{"formula": "Pd₅Ag₃", "sg": "Cmmm", "case": "+1.6% uniaxial strain along [010]", "xc": "r2SCAN meta-GGA", "atomic volume [Å³ per atom]": 15.8}
{"formula": "La2Al2Se", "sg": "C2/m", "xc": "HSE06 hybrid DFT", "atomic volume [Å³ per atom]": 26.6}
{"formula": "GaAlB₂N₄", "sg": "Pm", "case": "-1.5% biaxial strain in the (010) plane", "xc": "PET-OMat-S (machine-learned potential)", "atomic volume [Å³ per atom]": 8.2}
{"formula": "GaAlSb₂", "sg": "P2/m", "xc": "PBEsol+D4", "atomic volume [Å³ per atom]": 28.7}
{"formula": "RuPSe", "sg": "P2₁/c", "xc": "PET-MAD-S 1.6 (machine-learned potential)", "atomic volume [Å³ per atom]": 16.5}
{"formula": "Rh₃Sb", "sg": "I4/mmm", "xc": "DFT (PBEsol)", "atomic volume [Å³ per atom]": 14.9}
{"formula": "In₃BN₃P", "sg": "P3m1", "xc": "rSCAN", "atomic volume [Å³ per atom]": 14.8}
{"formula": "W₂Ti₂S₇Se", "sg": "P3m1", "xc": "HSE06+D3(BJ)", "atomic volume [Å³ per atom]": 17.6}
{"formula": "Al3InP3Sb", "sg": "Pmm2", "xc": "r2SCAN meta-GGA", "atomic volume [Å³ per atom]": 23.8}
{"formula": "CsRbLi₂Zn₂O₄", "sg": "C222", "xc": "r2SCAN+D3(BJ)-ATM", "atomic volume [Å³ per atom]": 14.4}
{"formula": "Heusler MnCo₂Si", "xc": "HSE06 hybrid DFT", "atomic volume [Å³ per atom]": 11.0, "expt.": "volume 11.09 Å³/atom (diffraction)"}
{"formula": "H₂InBr₅", "sg": "P1", "xc": "r2SCAN+D4", "atomic volume [Å³ per atom]": 29.1}
{"formula": "TaRuNiCu", "sg": "I-4m2", "xc": "r2SCAN+rVV10", "atomic volume [Å³ per atom]": 13.2}
{"formula": "B20 CrGe", "sg": "P213", "xc": "MACE-MPA-0 (machine-learned potential)", "atomic volume [Å³ per atom]": 13.8}
{"formula": "CsLi₂P", "sg": "R-3m", "xc": "PBEsol+D3(BJ)", "atomic volume [Å³ per atom]": 23.4}
{"formula": "elemental silicon", "sg": "Ia-3", "case": "at 4 GPa", "xc": "GFN1-xTB (tight binding)", "atomic volume [Å³ per atom]": 19.2, "expt.": "Si (Ia-3) at ambient pressure: volume 18.26 Å³/atom (diffraction)"}